Calculated properties

monoclinic AgVS₂ [C2/m], lattice fixed to that of AgCrS₂ by GGA-PBEsol -> net moment 0.00 μB per atom
orthorhombic NaFeTlO₃ [Fddd] by PBE+U -> net moment 0.00 μB per atom
L21 Ni₂MnGa, (111) biaxial strain, ε = +4.5% by GGA-PBE -> net moment 1.07 μB per atom [lab value: unstrained Ni2MnGa (L21, Fm-3m): saturation moment per atom = 1.04 μB (spontaneous magnetisation at 4.2 or 5 K)]
orthorhombic CdFeCr₂O₆ [Pmc2₁] by r²SCAN -> net moment 0.00 μB per atom
InNi3 [Pmmm] by DFT-LDA -> net moment 0.00 μB per atom
orthorhombic MnPt₂Ni₉ [Cmmm] by DFT-LDA -> net moment 0.72 μB per atom
K2OsCl5Br [I4mm] by RPBE -> net moment 0.22 μB per atom
monoclinic CuMnO₂F₂ [P2₁/c] by PBE+U -> net moment 0.67 μB per atom
VSi3C4 [P3m1], on the lattice of NbSi3C4 by GGA-PBEsol -> net moment 0.08 μB per atom
rhombohedral manganese monosulfide [R3̄m], (0001) biaxial strain, ε = +1.6% by GGA-PBEsol -> net moment 0.00 μB per atom
Fe2PtPd9 [P4/mmm] by GGA-PBEsol -> net moment 0.77 μB per atom
trigonal NdAuPb [P3̄m1] by WC -> net moment 1.25 μB per atom
tetragonal Fe₂Co₃Ga [P4/mmm] by GGA-PBE -> net moment 1.59 μB per atom
trigonal NbReS₄ [P3̄m1] by GGA-PBEsol -> net moment 0.04 μB per atom
tetragonal Fe₄Co₃Pt [P4/mmm] by DFT-LDA -> net moment 2.00 μB per atom
orthorhombic Nb₂MnSi₆ [C222], (001) biaxial strain, ε = +3% by GGA-PBEsol -> net moment 0.11 μB per atom
trigonal CoCu [P3m1], (0001) biaxial strain, ε = +0.75% by GGA-PBE -> net moment 0.80 μB per atom
tetragonal FeCoNi [I4mm] by DFT-LDA -> net moment 1.54 μB per atom [lab value: Fe0.3333Co0.3333Ni0.3333 (alloy, Fm-3m): saturation moment per atom = 1.7 μB (5 K, SQUID magnetometry)]
MnGaSe2I [P2/m], on the lattice of MnGaSe2Br by DFT-LDA -> net moment 0.78 μB per atom
VNbSe4 [P21/c], spins ferromagnetic by rev-vdW-DF2 -> net moment 0.26 μB per atom
W4CoAg [R-3m], on the lattice of W4CoCu by DFT-LDA -> net moment 0.00 μB per atom
Zn2Cr3MnO8 [C2/m] by PBE+U -> net moment 0.07 μB per atom
cubic TaFeSb [F4̄3m], lattice fixed to that of VFeSb by DFT-LDA -> net moment 0.00 μB per atom
hexagonal MoReTe₄ [P6̄m2] by GGA-PBE -> net moment 0.12 μB per atom